DFT results

[PBEsol] HfBiZn (P4/mmm), 1 + 1 superlattice: mean atomic volume = 22 Å3/atom
[PBEsol] ZrAlFe4 (Pmma), 2 + 2 superlattice: mean atomic volume = 13 Å3/atom
[PBEsol] α-Ge: mean atomic volume = 23 Å3/atom; vs experiment: volume = 22.64 Å³/atom (298 K, diffraction)
[PBE] AlAs2P2Sb3 (Pmm2), 1/1 superlattice: mean atomic volume = 24 Å3/atom
[PBEsol] Ba2Sb (barium antimonide) (I4/mmm): mean atomic volume = 41 Å3/atom
[SevenNet-0 (machine-learned potential)] HfSnO4 (hafnium tin oxide) (P21/c): mean atomic volume = 13 Å3/atom
[r2SCAN] CuAu-ordered GaAs0.5P0.5, 1/1 superlattice: mean atomic volume = 21 Å3/atom
[r2SCAN] ordered Mo0.5W0.5O3 (P4mm), 1/1 superlattice: mean atomic volume = 14 Å3/atom
[MACE-MPA-0 (machine-learned potential)] CNTa2 (P-6m2), 2/2 superlattice: mean atomic volume = 11 Å3/atom
[PBE] Na2AuAs (sodium gold arsenide) (Cmcm): mean atomic volume = 23 Å3/atom
[LDA] NbMoSe4 (niobium molybdenum selenide) (P-6m2): mean atomic volume = 20 Å3/atom
[PBE] ordered GaSb0.5As0.5 (Pmn21), 2/2 superlattice: mean atomic volume = 27 Å3/atom
[PBE] intermetallic MnFe2Co (P-6m2) (remark: doubtful): mean atomic volume = 11 Å3/atom
[PBE] Cu6GaSn (P-3m1), 2 + 2 superlattice: mean atomic volume = 14 Å3/atom
[PET-OMat-S (machine-learned potential)] intermetallic CoRh (P4/mmm), 3/3 superlattice: mean atomic volume = 13 Å3/atom
[r2SCAN] ordered In0.5Al0.25Ga0.25Sb (Pm), 2/2 superlattice: mean atomic volume = 32 Å3/atom
[LDA] ordered MoTe0.5S0.5Se (R3m), 2/2 superlattice: mean atomic volume = 20 Å3/atom
[GFN1-xTB (tight binding)] CuPt-ordered Ga0.5Al0.5As: mean atomic volume = 23 Å3/atom
[PET-OMat-S (machine-learned potential)] TaNbC (tantalum niobium carbide) (P3m1): mean atomic volume = 14 Å3/atom